Q: What does DFT-PBEsol give for PbSi₂Ge₃ (Cm)?
A: The atomic volume is 24.1 Å^3/atom.

Task: estimate the EAM (force field) result for FePtPd (P1).
Answer: atomic volume 13.5 Å^3/atom

Q: What does DFT (LDA) give for Cu3Au-type Ag₃Au?
A: The atomic volume is 16.2 Å^3/atom.

Task: estimate the DFT-PBE result for AlIn₃Ga₂N₆ (P1).
Answer: atomic volume 13.5 Å^3/atom

Q: What does PBE+D3 give for In2AlGaS6 (R3)?
A: The atomic volume is 20.0 Å^3/atom.

Task: estimate the PET-OMat-S (machine-learned potential) result for Zr₂CN (R3̄m).
Answer: atomic volume 12.6 Å^3/atom

Task: estimate the DFT (LDA) result for alpha-LiGaO₂.
Answer: atomic volume 8.4 Å^3/atom
Experiment gives LiGaO2 (Pna21) a volume of 10.75 Å³/atom (diffraction).

Q: What does MACE-MPA-0 (machine-learned potential) give for FeCoNi2 (Pmmm)?
A: The atomic volume is 11.2 Å^3/atom.

Q: What does DFT-PBEsol give for CaCN₂ (C2/m)?
A: The atomic volume is 14.3 Å^3/atom.
Experiment gives CaCN2 (R-3m) a volume of 14.54 Å³/atom (diffraction).

Task: estimate the DFT-PBE result for GdTl3 (Pm-3m).
Answer: atomic volume 27.8 Å^3/atom
Experimentally, GdTl3 (Pm-3m) has a volume of 25.79 Å³/atom (diffraction).

Task: estimate the PET-OMat-S (machine-learned potential) result for MoW₅CoIr (Pmm2).
Answer: atomic volume 15.4 Å^3/atom

Q: What does DFT-PBEsol give for Co₃Al₄ (Cm)?
A: The atomic volume is 12.7 Å^3/atom.

Task: estimate the PET-MAD-S 1.6+D3(BJ) (machine-learned potential) result for ZnTe (F-43m).
Answer: atomic volume 28.0 Å^3/atom
Measurements on ZnTe (F-43m) find a volume of 28.22 Å³/atom (diffraction).

Q: What does SevenNet-0 (machine-learned potential) give for Pt₄RuIrNi₂Si₈ (Cm)?
A: The atomic volume is 14.3 Å^3/atom.

Q: What does DFT-r2SCAN give for TiWTa₄Al₁₈ (Cmmm)?
A: The atomic volume is 15.5 Å^3/atom.

Q: What does MACE-MPA-0 (machine-learned potential) give for Eu₂SeS (P4/mmm)?
A: The atomic volume is 27.0 Å^3/atom.